Calculated properties

[PBEsol] PbCdSn2Te4 (space group P2/m): GH = 21.70 GPa, polycrystalline Young's modulus (Hill) = 56.57 GPa, polycrystalline Poisson's ratio ν (Hill average) = 0.303, polycrystalline longitudinal elastic wave velocity vl = 3.260 km/s, isotropic aggregate VS = 1.733 km/s, ΘD (elastic) = 184.2 K
[PET-OMat-S+D3(BJ) (machine-learned potential)] Mg3Zn3Se5Te (space group P3m1): GH = 18.43 GPa, polycrystalline Young's modulus (Hill) = 49.48 GPa, c11 = 83.30 GPa, c12 = 39.25 GPa, c13 = 34.10 GPa, c33 = 89.89 GPa
[PET-MAD-S 1.6+D3(BJ) (machine-learned potential)] MgCd6Te7 (space group R3m): GH = 10.91 GPa, polycrystalline Young's modulus (Hill) = 29.97 GPa, c11 = 58.20 GPa, c12 = 31.52 GPa, c13 = 28.65 GPa, c33 = 60.40 GPa
[MACE-MPA-0 (machine-learned potential)] zinc telluride: GH = 20.50 GPa, polycrystalline Young's modulus (Hill) = 53.57 GPa, c11 = 62.66 GPa, c12 = 37.95 GPa, c44 = 28.78 GPa, polycrystalline Poisson's ratio ν (Hill average) = 0.307; vs lab value: shear modulus 23.5 GPa, Young's modulus 61.1 GPa, C11 71.3 GPa (300 K), C12 40.78 GPa (cubic, single crystal, 298 K), C44 31.2 GPa (cubic), Poisson's ratio 0.3 (isotropic average of measured elastic constants)
[MACE-MPA-0 (machine-learned potential)] K2PdO2 (space group Cmc21): GH = 14.60 GPa, polycrystalline Young's modulus (Hill) = 39.16 GPa, polycrystalline Poisson's ratio ν (Hill average) = 0.341, polycrystalline longitudinal elastic wave velocity vl = 3.842 km/s, isotropic aggregate VS = 1.887 km/s, ΘD (elastic) = 242.8 K
[MACE-MPA-0 (machine-learned potential)] Fe6PtPdAg2 (space group P4mm): GH = 56.88 GPa, polycrystalline Young's modulus (Hill) = 150.4 GPa, c11 = 237.1 GPa, c12 = 66.19 GPa, c13 = 123.2 GPa, c33 = 170.1 GPa
[PBEsol] In2C3N6 (space group C2/m): GH = 32.23 GPa, polycrystalline Young's modulus (Hill) = 87.08 GPa, polycrystalline Poisson's ratio ν (Hill average) = 0.351, polycrystalline longitudinal elastic wave velocity vl = 5.520 km/s, isotropic aggregate VS = 2.645 km/s
[MACE-MPA-0 (machine-learned potential)] ordered Cd0.125Zn0.875Se (space group P3m1): GH = 23.41 GPa, polycrystalline Young's modulus (Hill) = 61.58 GPa, c11 = 88.39 GPa, c12 = 43.44 GPa, c13 = 32.31 GPa, c33 = 107.4 GPa
[PET-OMat-S (machine-learned potential)] Mg2VO3 (space group C2/m) (remark: doubtful: the cell is unstable against strain in DFT): GH = 99.16 GPa, polycrystalline Young's modulus (Hill) = 243.1 GPa, polycrystalline Poisson's ratio ν (Hill average) = 0.226, polycrystalline longitudinal elastic wave velocity vl = 8.322 km/s, isotropic aggregate VS = 4.953 km/s, ΘD (elastic) = 755.2 K
[PET-OMAD-S (machine-learned potential)] ordered ZrVSi0.25Ge0.75 (space group Pm): GH = 81.20 GPa, polycrystalline Young's modulus (Hill) = 205.4 GPa, polycrystalline Poisson's ratio ν (Hill average) = 0.265, polycrystalline longitudinal elastic wave velocity vl = 6.058 km/s, isotropic aggregate VS = 3.426 km/s, ΘD (elastic) = 447.4 K
[PBEsol] NaBaP (space group F-43m): GH = 12.42 GPa, polycrystalline Young's modulus (Hill) = 32.84 GPa, c11 = 58.67 GPa, c12 = 16.74 GPa, c44 = 8.63 GPa
[LDA] YGaF6 (space group Fm-3m): GH = 40.96 GPa, polycrystalline Young's modulus (Hill) = 108.8 GPa, c11 = 266.6 GPa, c12 = 25.42 GPa, c44 = 15.79 GPa
[PET-OMat-S (machine-learned potential)] Au2CuPbSe4 (space group I-42m): GH = 8.52 GPa, polycrystalline Young's modulus (Hill) = 24.32 GPa, c11 = 59.94 GPa, c12 = 51.93 GPa, c13 = 52.76 GPa, c33 = 61.53 GPa
[MACE-MPA-0 (machine-learned potential)] ordered Sn0.5Ge0.5S2 (space group P-42c), fixed SnGeSe4 cell: GH = 8.03 GPa, polycrystalline Young's modulus (Hill) = 19.12 GPa, c11 = 21.56 GPa, c12 = -0.85 GPa, c13 = 7.72 GPa, c33 = 23.27 GPa
[LDA] SrCuSeF (space group P4/nmm): GH = 33.22 GPa, polycrystalline Young's modulus (Hill) = 87.26 GPa, c11 = 149.8 GPa, c12 = 38.88 GPa, c13 = 59.61 GPa
[PBEsol] CaO6Br2 (space group C2/c): GH = 15.03 GPa, polycrystalline Young's modulus (Hill) = 39.01 GPa, polycrystalline Poisson's ratio ν (Hill average) = 0.298, polycrystalline longitudinal elastic wave velocity vl = 3.771 km/s, isotropic aggregate VS = 2.024 km/s